Computed values

With r2SCAN+rVV10, we obtain for MgNiO2(OH)2 [P21/c, no. 14] a formation energy per atom of -1.51 eV atom⁻¹.

Calculations on IrSnBi3Br2 [Cm, no. 8] with DFT-PBE yield a D_calc of 7.33 g cm⁻³, a formation energy ΔEcp relative to the most competing phases of 19 meV atom⁻¹ and a cohesive energy per atom of 3.32 eV atom⁻¹.

Calculations on Ca2BN2(N3) [R-3m, no. 166] with PBEsol, harmonic yield a lowest zone-centre optic phonon wavenumber calculated with PBEsol (negative when imaginary) of 45 cm^-1, a PBEsol maximum zone-center phonon frequency without the nonanalytic term of 2187 cm^-1, a PBEsol frequency of the softest cell-doubling mode (negative values denote imaginary modes) of 13 cm^-1, a most negative phonon frequency (PBEsol, 0 if no imaginary modes) of 0 cm^-1, an upper edge of the PBEsol phonon spectrum of 2228 cm^-1 and a ⟨ωph⟩ from PBEsol of 503 cm^-1.

With DFT-PBEsol, we obtain for Mn2SnS4 [I-42m] a magnetic moment of 0.00 Bohr magnetons per atom.

With r2SCAN+rVV10, we obtain for Gd3Au3Sb4 [I-43d, no. 220] (remark: the magnetic order is undecided) a largest site-resolved magnetic moment of 7.07 Bohr magnetons, a saturation magnetization of 0.34 T and an energy of the lowest non-ferromagnetic order relative to the ferromagnetic state of -6 meV per magnetic atom.

With DFT-r2SCAN, we obtain for Ca2Mn3O8 [C2/m, no. 12] a compression modulus of 147 GPa. As measured, it has a bulk modulus of 130 GPa (monoclinic layered, 120 K, high-pressure neutron powder diffraction).

With r2SCAN+rVV10, we obtain for Cs2AgBiF6 [I4/m, no. 87] a theoretical VBM–CBM gap of 3.13 eV.

With r2SCAN+U, we obtain for V2O3 [C2/c] a formation energy per atom of -2.51 eV atom⁻¹. Experimentally, V2O3 (R-3c) has a formation enthalpy of -1228 kJ/mol (298 K).

With r2SCAN+U, we obtain for MnFeO3 [R-3, no. 148] (remark: the magnetic order is undecided) a largest site-resolved magnetic moment of 3.95 Bohr magnetons, a saturation magnetization of 0.00 T and an energy of the lowest non-ferromagnetic order relative to the ferromagnetic state of -114 meV per magnetic atom.

Calculations on monticellite (calcium magnesium orthosilicate) with DD-r2SCANH yield a theoretical VBM–CBM gap of 8.66 eV.

Calculations on ZnWO4 (zinc tungstate) [P3121, no. 152] with DFT-r2SCAN yield a D_calc of 4.78 g cm⁻³, a formation energy ΔEcp relative to the most competing phases of 78 meV atom⁻¹ and a cohesive energy per atom of 5.53 eV atom⁻¹. In experiments on ZnWO4 (P2/c), the density is 7.8 g/cm³ (experimental density).

Calculations on Mg2MnO3 [C2/m, no. 12] with r2SCAN+U yield a formation energy per atom of -2.67 eV atom⁻¹.